According to SevenNet-l3i5 (machine-learned potential), As3GaN4 (P3m1) (remark: without LO-TO splitting) has an ω_max(Γ) of 667 1/cm.

At the PW91 level, α-Ti shows a cell volume per atom of 17.2 Å³ per atom. Experimentally, Ti (P63/mmc) has a volume of 17.66 Å³/atom (diffraction).

According to GGA-PBE, Ni5Pt2Fe3 (C2/m) has a cell volume per atom of 12.3 Å³ per atom.

At the GGA-PBE level, HoCoCd2Ga3 (P-4m2) (-1.5% biaxial strain in the (001) plane) shows a cell volume per atom of 19.2 Å³ per atom.

At the MACE-MPA-0 (machine-learned potential) level, TiZn2 (Fd-3m) shows a K_0 of 121 GPa.

At the r2SCAN meta-GGA level, PtSi (P6_3mc) shows a density of states N(E) averaged over approximately E_F ± 0.2 eV of 0.290 states/eV per atom, a ⟨v_F⟩ of 10.20 10⁵ m/s, a G_H of 11.07 GPa, a VRH-averaged elastic modulus E of 32.18 GPa, a ΔE relative to Pnma of 275.2 meV per atom and a ν_H of 0.454.

At the MACE-MPA-0 (machine-learned potential) level, CdZnO2 (P4/mmm) shows a formation energy from the elements of -1.20 eV atom⁻¹.

At the PBEsol+D3(BJ) level, ε-InSe (P-6m2) shows a formation energy from the elements of -0.44 eV atom⁻¹. Experiment gives InSe (phase not stated) a formation enthalpy of -118 kJ/mol (298.15 K).

At the PET-OMat-S (machine-learned potential) level, perovskite-type NbRbO3 (Amm2) (+1.2% uniaxial strain along [001]) shows a strain energy E_s of 0.372 meV per atom and an applied uniaxial stress (σ > 0 for tension) of 0.636 GPa.

At the PBE+U level, Mn3LiCs2F12 (R-3m) shows a cell volume per atom of 16.1 Å³ per atom.

At the GGA-PBE level, Ga7AlAs8 (Cm) (+1% biaxial strain in the (100) plane) shows a strain energy E_s of 2.080 meV per atom and a mean biaxial stress (tension positive) of 1.392 GPa.

According to GGA-PBE, Ni2CoPd (F-43m) has a net spin moment of 0.87 μB/atom.

According to PET-MAD-S 1.6 (machine-learned potential), Ge7C (P3m1) (+1.6% biaxial strain in the (0001) plane, other dimensions held) has a strain energy E_s of 5.750 meV per atom and a mean biaxial stress (tension positive) of 2.758 GPa.

According to SevenNet-l3i5 (machine-learned potential), NbTaN2 (P321) has a wavenumber of the lowest-lying optical phonon at the Brillouin zone centre (negative if imaginary) of 118.4 1/cm.

At the GLLB-SC level, HgMgF4 (Cmmm) shows a m_e* of 0.67 m_0.

At the revPBE level, ScLuO2Br2 (P4mm) shows a m_e* of 2.17 m_0.

According to GGA-PBE, NbTaSb2 (Imm2) has a formation energy from the elements of 0.00 eV atom⁻¹.

According to r2SCAN meta-GGA, wolframite-type ScTaO4 (P2/c) has a shortest interatomic distance involving Ta of 1.896 Å.

According to BLYP, Si2GeO6 (C222) (-0.8% biaxial strain in the (001) plane) has a m_e* of 1.35 m_0.

According to GLLB-SC, AgLiP2S6 (C2) has a theoretical E_gap of 2.49 eV.

According to GGA-PBE, Sn2LaBaO6 (R32) (at 12 GPa) has a length of lattice vector a of 5.871 Å, a lattice parameter c of 14.05 Å, a mass density of 7.242 g/cc, a mean nearest-neighbour (NN) spacing of 2.183 Å, a shortest Ba–X distance (X in the first shell) of 2.613 Å and a d_max from Ba to its first coordination shell of 2.613 Å.

According to GGA-PBEsol, ZrAlGeN (P-6m2) (at 1.5 GPa) (remark: doubtful) has a density of states N(E) averaged over approximately E_F ± 0.2 eV of 0.265 states/eV per atom.

According to GGA-PBE, ZrTaSi4 (F222) (on the lattice of TiTaSi4) has a density of states N(E) averaged over approximately E_F ± 0.2 eV of 0.205 states/eV per atom.

According to GGA-PBE, ZrGeSi4N8 (R3m) (+1% biaxial strain in the (11-20) plane) has a strain energy E_s of 2.683 meV per atom and a mean biaxial stress (tension positive) of 4.465 GPa.